Calculated properties

* V3Mn (Pm-3n): r2SCAN formation energy -0.06 eV/atom
* Ti2O3F (Amm2): r²SCANh net magnetic moment 0.00 μB/atom
* Pb9C36ClF17 (P1): HSE06 computed band gap 0.00 eV
* NaCl3 (Cmcm): r2SCAN density 2.03 g/cm³, energy above competing phases 28 meV/atom, cohesive energy 2.32 eV/atom
* Y7Rh3 (P63mc): PBE bulk modulus 60 GPa
* PbMnF6 (Fm-3m): r2SCAN computed band gap 3.16 eV
* MnCo2Ni (Fm-3m): r2SCAN formation energy 0.02 eV/atom
* Pb2MgTeO6 (R3): r2SCAN volume 12.8 Å³/atom; vs measured: Pb2MgTeO6 (Fm-3m): volume = 12.72 Å³/atom (diffraction)
* NeFeF3 (Pm-3m): constrained RPA (on PBEsol's bands without spin) repulsion U in the frontier d bands by constrained RPA 5.7 eV, Hund's coupling J in the frontier d bands by constrained RPA 0.53 eV, ratio U/W of the frontier d bands by constrained RPA 1.69, ratio of the cost of moving an electron between two ions to its orbitals' spread by hopping 3.03
* Rb(ClO4)Ne (Cmcm): DD-r²SCANH with spin-orbit coupling excess of the least direct gap over the band gap by DD-r2SCANH 0.00 eV
* PbICl (Pnma): DD-r²SCANH with spin-orbit coupling excess of the least direct gap over the band gap by DD-r2SCANH 0.03 eV
* Sc3Pb (Pm-3m): PBE largest atomic moment 0.54 μB, magnetisation 0.27 T, size of the spin polarisation at Fermi level 26 %, lead of parallel spins over the best other order 26 meV per magnetic atom
* Sr2Cu3O4Cl2 (I4/mmm): PBE formation energy -1.52 eV/atom
* In2TeS (Pmmn): r²SCAN+rVV10 net magnetic moment 0.00 μB/atom
* Cd2As3I (C2/c): PBE net magnetic moment 0.00 μB/atom
* Ba3CrS5 (P6_3/mcm): r²SCAN+rVV10 formation energy -1.90 eV/atom
* CsK2P (P63mc): r²SCAN+rVV10 net magnetic moment 0.00 μB/atom
* SrIn2Ta2O7 (C2/m): r²SCAN+rVV10 volume 14.3 Å³/atom
* Cr3AlB4 (Pmmm): r2SCAN (remark: the magnetic order is undecided) net magnetic moment 0.00 μB/atom
* Li6SiS4I2 (P2_1): r2SCAN net magnetic moment 0.00 μB/atom
* Cs2KInSb2 (Ibam): PBE volume 45.0 Å³/atom
* Cr4ReB3 (I4/mcm): r2SCAN density 9.02 g/cm³, cohesive energy 5.20 eV/atom, states at Fermi level 0.68 per eV per atom
* (H3O)ZnAsO4 (P1): r2SCAN volume 11.0 Å³/atom
* NaMn2O4 (Pmmn): r²SCAN+U formation energy -1.97 eV/atom
* Tl2PbHfS4 (C2/c): r²SCAN+rVV10 density 7.59 g/cm³, energy above competing phases -9 meV/atom, cohesive energy 4.41 eV/atom
* PbCuF4 (C2/c): r²SCAN+rVV10 volume 13.9 Å³/atom
* Cs2NiO2 (I4/mmm): HSE06 computed least direct gap 4.23 eV
* Na3SbS4 (I-42m): r2SCAN volume 28.8 Å³/atom; vs measured: Na3SbS4 (P-421c): volume = 23.39 Å³/atom (diffraction)
* BaCu2TiSe4 (P2/c): HSEsol formation energy -1.23 eV/atom
* KSbF6 (Ia-3): r2SCAN formation energy -2.77 eV/atom
* TaCoB2 (Pnma): PBE net magnetic moment 0.00 μB/atom
* CaAl3GeS5 (P-3m1): HSE06 computed least direct gap 1.05 eV